Calculated properties

We ran r2SCAN+D3(BJ) on Ca2MnO3Br (P4/nmm) (remark: not the ground state) and found that its near-Fermi-level density of states (DOS, window half-width ≈ 0.4 eV) is 0.145 states/eV per atom, its spin polarization near the Fermi level is 100 %, its G_VRH is 37.17 GPa, its Hill-averaged Young's modulus is 91.33 GPa, its elastic stiffness constant C11 is 157.4 GPa and its elastic stiffness constant C12 is 66.58 GPa.
We ran rVV10 on C18H12N6NiS4 (P-1, No. 2) (remark: without LO-TO splitting) and found that its highest-frequency Γ mode without LO–TO splitting is 3288 cm⁻¹.
When Na3Ba3As2Bi (P-62m) (at 1.5 GPa) is calculated with evGW0@r2SCAN, the theoretical band gap is 1.59 eV.
When CdRb4As2 (R-3m, No. 166) (in the unit cell of K4CdAs2) is calculated with PET-OMAD-S+D3(BJ) (machine-learned potential), the G_VRH is 6.62 GPa, the Hill-averaged Young's modulus is 18.30 GPa, the elastic stiffness constant C11 is 37.06 GPa, the elastic stiffness constant C12 is 21.12 GPa, the elastic stiffness constant C13 is 18.45 GPa and the elastic stiffness constant C33 is 44.77 GPa.
When Pd6CoAl2 (Fmmm) (+2% biaxial strain in the (001) plane) is calculated with r2SCAN (remark: doubtful: the cells may be in different spin or electronic states, so their differences needn't come from the stated change), the near-Fermi-level density of states (DOS, window half-width ≈ 0.2 eV) is 0.428 states/eV per atom, the spin polarization near the Fermi level is -30.81 % and the maximum spin magnetic moment on a single atom is 2.012 μB.
When carbon disulfide (CS2) (Pbcn, No. 60) is calculated with r2SCAN+D3(BJ) (remark: doubtful), the effective mass of electrons is 1.36 m₀.
When C17H15NO4 (P1) is measured, the volume is 10.02 Å³/atom (293 K, diffraction). We ran rVV10 on C17H15NO4 (P1, No. 1) (remark: doubtful: the cell isn't fully relaxed) and found that its average volume per atom is 9.2 Å^3/atom.
When CeNF (R-3m, No. 166) ([1-100], [0001] shear strain component = +3.6%) is calculated with PBEsol, the strain-induced change in total energy is 3.908 meV per atom and the stress in shear is 2.467 GPa.
We ran r2SCAN+D3(BJ) on VCu2Cl6 (R3, No. 146) and found that its density ρ is 3.439 g/cm³, its average nearest-neighbour interatomic distance is 2.216 Å, its lattice constant a is 6.175 Å, its lattice constant c is 17.14 Å and its mean distance d_avg of the 6 nearest atoms from the V site is 2.349 Å.
We ran vdW-DF2 on Sn3Au3CuAg (P3m1, No. 156) (under biaxial strain of +3% in the (10-10) plane) and found that its near-Fermi-level density of states (DOS, window half-width ≈ 0.2 eV) is 0.355 states/eV per atom.
When CdZn2Te3 (Cmc21, No. 36) is calculated with Stillinger-Weber (force field), the average volume per atom is 30.1 Å^3/atom.
When NiPdPtFe5 (Imma, No. 74) is calculated with EAM (force field), the G_VRH is 43.59 GPa, the Hill-averaged Young's modulus is 119.2 GPa, the maximum phonon frequency at Γ (simulation cell) is 264.4 cm⁻¹, the total energy with respect to the Amm2-ordered phase is 0.073 meV per atom, the ν_VRH is 0.367 and the polycrystalline P-wave velocity is 4.361 km/s.
When NbSr2AlO6 (P4/mmm, No. 123) (P4/mmm ordered phase, 67% dissimilar pairs) is calculated with PBEsol, the E − E(P4/mmm order, 33% unlike pairs) is -13.32 meV per atom.
We ran MACE-MPA-0 (machine-learned potential) on CsCd4Bi3 (P4/mmm) and found that its average volume per atom is 35.2 Å^3/atom.
When Pd3Ba2O5 (Cmmm, No. 65) (20 GPa) is calculated with LAK, the theoretical band gap is 0.00 eV.
When Mo5Mn4Nb (P4/mmm, No. 123) is calculated with PBEsol+DMFT (remark: doubtful: the result may owe much to the strain of another method's geometry), the largest long-lived d-shell local moment in the paramagnetic state is 1.472 μB, the largest instantaneous d-electron local moment is 2.416 μB and the quasiparticle mass enhancement is 2.517.
When ordered Hf0.25Zr0.75S0.25Te1.75 (P3m1, No. 156) is calculated with r2SCAN+D3(BJ), the theoretical band gap is 0.00 eV.
When SnHf2SSe5 (Cm, No. 8) is calculated with M06-HF, the theoretical band gap is 5.01 eV.
We ran PBEsol on chromium titanium aluminum carbide (TiCr2AlC2) (P63/mmc, No. 194) (uniaxial [0001] strain of -2%) and found that its near-Fermi-level density of states (DOS, window half-width ≈ 0.4 eV) is 0.672 states/eV per atom, its spin polarization near the Fermi level is 17.83 %, its maximum spin magnetic moment on a single atom is 0.693 μB, its strain-induced change in total energy is 3.812 meV per atom and its tension-positive uniaxial stress is -5.995 GPa.
We ran MACE-MPA-0+D3(BJ) (machine-learned potential) on SrBi2O6 (P-31m) (+2% uniaxial strain along [11-20]) and found that its strain-induced change in total energy is 2.184 meV per atom and its tension-positive uniaxial stress is 2.163 GPa.
When Ba4P2S (Fd-3m) is calculated with r2SCAN, the bulk modulus K is 30 GPa.
We ran PET-MAD-S 1.6 (machine-learned potential) on AlSiO3 (P-31m, No. 162) (under biaxial strain of +1.5% in the (0001) plane) and found that its average volume per atom is 11.0 Å^3/atom.
We ran PET-OMAD-S (machine-learned potential) on Al2Ga2N3As (Cm, No. 8) and found that its average volume per atom is 13.4 Å^3/atom.
When Pt3Co (I4/mmm, No. 139) is calculated with HSE06, the theoretical band gap is 0.00 eV.
Experiment gives Mn2V2O7 (C2/m) a band gap of 1.75 eV (beta, monoclinic thortveitite-like, powder, UV-vis diffuse reflectance). When beta-Mn2V2O7 (C2/m) is calculated with r2SCAN+SOC, the theoretical band gap is 1.31 eV.
Measurements on unstrained MoIr (Pmma) find a volume of 14.64 Å³/atom (diffraction). When MoIr (Pnma) (-1% uniaxial strain along [001]) is calculated with r2SCAN, the average volume per atom is 14.7 Å^3/atom.
When Al4IrRh3 (P4/mmm, No. 123) (5 GPa) is calculated with LAK, the average volume per atom is 13.3 Å^3/atom.
When IrSm5LaSe2 (Amm2, No. 38) (in the unit cell of LaLu5IrSe2) is calculated with HSE06, the near-Fermi-level density of states (DOS, window half-width ≈ 0.2 eV) is 0.512 states/eV per atom, the spin polarization near the Fermi level is 13.32 % and the maximum spin magnetic moment on a single atom is 6.067 μB.
We ran LDA on CoBaAgH6 (F-43m, No. 216) (in the unit cell of NaBaCoH6) and found that its theoretical band gap is 1.94 eV.
We ran PBEsol on AgNiCo (P3m1, No. 156) and found that its near-Fermi-level density of states (DOS, window half-width ≈ 0.2 eV) is 1.218 states/eV per atom, its average vF is 2.743 10⁵ m/s, its spin polarization near the Fermi level is -73.51 % and its maximum spin magnetic moment on a single atom is 1.728 μB.
We ran PBEsol on K2RbFrCl4 (P2/m, No. 10) and found that its effective mass of electrons is 0.41 m₀.
We ran MACE-MPA-0 (machine-learned potential) on ZnMg3S4 (P-43m) and found that its enthalpy of formation is -1.13 eV/atom.